## MnSnF₆ (P-1), on the lattice of CuSnF6
PBEsol results
minimum optical phonon frequency ω_min at the Γ point (imaginary modes negative): 115.9 cm-1

## In₄AlP₄As (I-4m2)
HSE06 results
computed band gap E_g: 1.49 eV

## CaRhAl₄Si₂ (P4/mmm)
HSE06 results
remark: doubtful: it includes the strain energy of another functional's geometry
heat of formation: -0.61 eV/atom

## InGaCdO4 (R3m), on the lattice of InGaZnO4
PET-MAD-S 1.6 (machine-learned potential) results
minimum optical phonon frequency ω_min at the Γ point (imaginary modes negative): 54.87 cm-1

## rock-salt NbC (Fm-3m), +0.75% uniaxial strain along [111]
PBEsol results
lattice parameter a: 4.455 Å
crystal density: 7.882 g cm⁻³
average nearest-neighbour interatomic distance: 2.228 Å
shortest center-to-vertex distance in the Nb coordination polyhedron: 2.228 Å
distance from niobium to the furthest atom in its first coordination sphere: 2.228 Å
average transverse strain: -0.204 %
experiment: unstrained NbC (cubic, Fm-3m): density 7.82 g/cm³ (298 K); unstrained NbC (rock salt, Fm-3m): a = 4.477 Å

## CrB-type NbB (Cmcm), -1.6% biaxial strain in the (001) plane
LDA results
DOS near E_F (about ±0.2 eV): 0.231 states/eV per atom
⟨v_F⟩: 5.970 10⁵ m/s

## SrPd (R-3m)
vdW-DF3-opt2 results
DOS near E_F (about ±0.2 eV): 0.818 states/eV per atom

## CeSH (P6₃/mmc)
LDA+U+SOC results
magnetization M: 0.28 Bohr magnetons per atom

## AgSnSb (F-43m)
PET-OMat-S+D3(BJ) (machine-learned potential) results
remark: without LO-TO splitting
ω_max(Γ): 115 cm-1

## SrMgPtGe₂ (I-4m2), +2.25% biaxial strain in the (001) plane
HSE06 results
remark: without LO-TO splitting
ω_max(Γ): 278 cm-1

## AgZnScSe3 (Cm)
r2SCAN results
average volume per atom: 26.0 Å3/atom

## BiSBr (P2₁/m), -0.8% biaxial strain in the (100) plane
MACE-MPA-0+D3(BJ) (machine-learned potential) results
remark: without LO-TO splitting
ω_max(Γ): 270 cm-1
experiment: BiSBr (Pnma): highest zone-centre phonon 287 cm⁻¹ (at room temperature, by Raman spectroscopy, on crystals)

## ZnGaAlSO₃ (P1)
HSE06 results
highest zone-center phonon frequency of the computed cell: 741.9 cm-1
E_mix (ref. ZnGaAlS₄ and ZnGaAlO₄, both I-4): 26.19 meV atom⁻¹

## Ba₂CdH₆ (Fm-3m)
optB88-vdW results
heat of formation: -0.48 eV/atom

## monoclinic Ag₂CO₃, at 10 GPa
r2SCAN results
average volume per atom: 11.0 Å3/atom
experiment: Ag2CO3 (P21/m) at ambient pressure: volume 12.57 Å³/atom (diffraction)

## Hf₃WAl₂ (P-3m1)
MACE-MPA-0 (machine-learned potential) results
average volume per atom: 18.3 Å3/atom